[MS1] wurtzite aluminium nitride: volume = 10.4 Å³ per atom [measured: volume = 10.43 Å³/atom (diffraction)]
[PET-OMat-S (machine-learned potential)] ScAuTe2 (space group R-3m): bulk modulus = 39 GPa
[optB86b-vdW] GaRhSr (space group No. 129): density of states within about 0.2 eV of the Fermi level = 0.308 states/eV per atom
[PBEsol] ordered Cs₀.₂Rb₀.₈Cl (space group No. 71): static dielectric constant = 5.7